Simulation summary

At the PET-OMAD-S (machine-learned potential) level, LiRuAl$_{2}$ (Fm$\bar{3}$m, #225) shows a cell volume per atom of 13 Å³ per atom.
According to GGA-PBE, half-Heusler HfNiSn has a cell volume per atom of 19 Å³ per atom. In experiments on it, the volume is 18.77 Å³/atom (diffraction).
According to optB88-vdW, rhombohedral KNbO3 (R3m) has a cell volume per atom of 13 Å³ per atom. In the lab, KNbO3 (P4mm) shows a volume of 12.98 Å³/atom (diffraction).
According to PET-OMAD-S (machine-learned potential), PtS (P4$_{2}$/mmc, #131) has a cell volume per atom of 18 Å³ per atom. In experiments on it, the volume is 18.36 Å³/atom (diffraction).
At the GGA-PBE level, B2 RuAl (Pm$\bar{3}$m, #221) shows a cell volume per atom of 14 Å³ per atom. Measurements on it find a volume of 13.39 Å³/atom (diffraction).
At the GGA-PBEsol level, TiW$_{3}$Al$_{2}$C$_{2}$ (P3m1, #156) shows a cell volume per atom of 13 Å³ per atom.
At the LDA level, zinc-blende ZnS (F-43m) shows a cell volume per atom of 19 Å³ per atom. Experimentally, it has a volume of 19.84 Å³/atom (diffraction).
At the GFN1-xTB (tight binding) level, hexagonal diamond Si (-3% biaxial strain in the (10-10) plane) shows a cell volume per atom of 21 Å³ per atom. As measured, unstrained Si (Fd-3m) has a volume of 20.02 Å³/atom (diffraction).
At the PBE+D3(BJ) level, brucite (MgH$_{2}$O$_{2}$) (at 1.5 GPa) shows a cell volume per atom of 8 Å³ per atom. Experimentally, MgH2O2 (P-3m1) at ambient pressure has a volume of 8.20 Å³/atom (diffraction).
According to r²SCAN, antifluorite Li$_{2}$Te has a cell volume per atom of 23 Å³ per atom. In experiments on Li2Te (Fm-3m), the volume is 22.93 Å³/atom (diffraction).
According to SCAN, hexagonal close-packed Y (at 2 GPa) has a cell volume per atom of 32 Å³ per atom. Experimentally, Y (P63/mmc) at ambient pressure has a volume of 33.79 Å³/atom (diffraction).
At the GGA-PBE level, 4H-Ag (P63/mmc) (-4.5% biaxial strain in the (0001) plane) shows a cell volume per atom of 17 Å³ per atom. Experimentally, unstrained Ag (P63/mmc) has a volume of 18.04 Å³/atom (diffraction).
At the PET-OMAD-S (machine-learned potential) level, tetragonal GeO$_{2}$ shows a cell volume per atom of 9 Å³ per atom. In the lab, it shows a volume of 9.21 Å³/atom (diffraction).
According to MACE-MPA-0 (machine-learned potential), Cd$_{2}$SSe (P$\bar{6}$m2, #187) has a cell volume per atom of 22 Å³ per atom.
According to GGA-PBE, hexagonal Ag$_{2}$O (P$\bar{3}$m1, #164) has a cell volume per atom of 15 Å³ per atom. Experiment gives Ag2O (Pn-3m) a volume of 17.98 Å³/atom (diffraction).
According to GGA-PBEsol, fluorite-type ScH$_{2}$ (Fm$\bar{3}$m, #225) has a cell volume per atom of 9 Å³ per atom. Measurements on it find a volume of 9.12 Å³/atom (diffraction).
According to GGA-PBEsol, GaAlSb$_{2}$ (P$\bar{4}$m2, #115) (at 4 GPa) has a cell volume per atom of 27 Å³ per atom.
According to PBE+rVV10L, AlBNAs (R3m, #160) (-2% uniaxial strain along [0001]) has a cell volume per atom of 12 Å³ per atom.
According to AM05, rock-salt CaTe (Fm$\bar{3}$m, #225) has a cell volume per atom of 32 Å³ per atom. In the lab, CaTe (Fm-3m) shows a volume of 31.93 Å³/atom (diffraction).
According to AM05, YB$_{6}$ (Pm$\bar{3}$m, #221) has a cell volume per atom of 10 Å³ per atom.
According to LDA, L12 Pt$_{3}$Sn has a cell volume per atom of 16 Å³ per atom. Measurements on it find a volume of 16.00 Å³/atom (diffraction).
At the GGA-PBE level, NiAgCu$_{2}$ (I4/mmm, #139) shows a cell volume per atom of 13 Å³ per atom.
At the GGA-PBEsol level, half-Heusler YPtSb shows a cell volume per atom of 23 Å³ per atom. Measurements on it find a volume of 23.05 Å³/atom (diffraction).
According to AM05, CaAl$_{2}$Ga$_{2}$ (P$\bar{3}$m1, #164) has a cell volume per atom of 22 Å³ per atom. As measured, CaAl2Ga2 (I4/mmm) has a volume of 20.16 Å³/atom (diffraction).